crystal, symmetry, measured, theory, volume per atom [Å³/atom]
B2LaRh3, P6/mmm, volume 13.63 Å³/atom (diffraction), DFT (PBE), 13.8
m-O2Zr, -, volume 11.74 Å³/atom (diffraction), DFT (PBE), 12.0
Al9Ta2Ti, C2/m, -, SevenNet-0 (machine-learned potential), 16.0
B2CoFe, Pmn21, -, DFT (PBE), 7.8
ScInN2, Cm, -, r2SCAN meta-GGA, 12.1
BrClCs2I4Ti, Cm, -, DFT-LDA, 35.2
BaO6Pb2Sr, Imm2, -, SevenNet-0 (machine-learned potential), 16.0
Ta2Ga3, P4/m, -, PET-MAD-S 1.6 (machine-learned potential), 16.0
CoNiPt, P4/nmm, -, DFT (PBEsol), 12.1
NiRu, P4/mmm, -, DFT (PBEsol), 11.9
HfTiS2Se2, Pm, -, PBE+D3(BJ), 21.2
ordered Sn0.5Ge0.5, Pmna, -, DFT (PBEsol), 28.4
B2 RuSc, -, volume 16.43 Å³/atom (diffraction), r2SCAN meta-GGA, 16.3
Al3Ga2N8Sc3, Pm, -, PET-OMat-S (machine-learned potential), 12.3
Cd3In2SnO8, Cm, -, DFT-LDA, 13.8
AgBr, F-43m, AgBr (Fm-3m): volume 24.04 Å³/atom (diffraction), r2SCAN meta-GGA, 30.4
Li2O3Ti, Immm, Li2O3Ti (C2/c): volume 8.86 Å³/atom (diffraction), MACE-MPA-0 (machine-learned potential), 8.9
Cd6S6Se3TeZn4, P1, -, PET-OMAD-S (machine-learned potential), 24.1
Ruddlesden–Popper Li2Nb2O7Sr, Cmcm, volume 11.74 Å³/atom (diffraction), MACE-MPA-0+D3(BJ) (machine-learned potential), 12.0
Al5PtTh2, Amm2, -, DFT (PBEsol), 20.4
ordered HgS0.5Te0.5, R3m, -, DFT (PBEsol), 29.9
LiSbSeS, Pm, -, PET-OMat-S (machine-learned potential), 23.3
Mg3SSe2, I-4m2, -, DFT (PBEsol), 24.9
Ag, Fm-3m, "volume 17.05 Å³/atom (293 K, diffraction)", CHGNet 0.3.0 (machine-learned potential), 18.0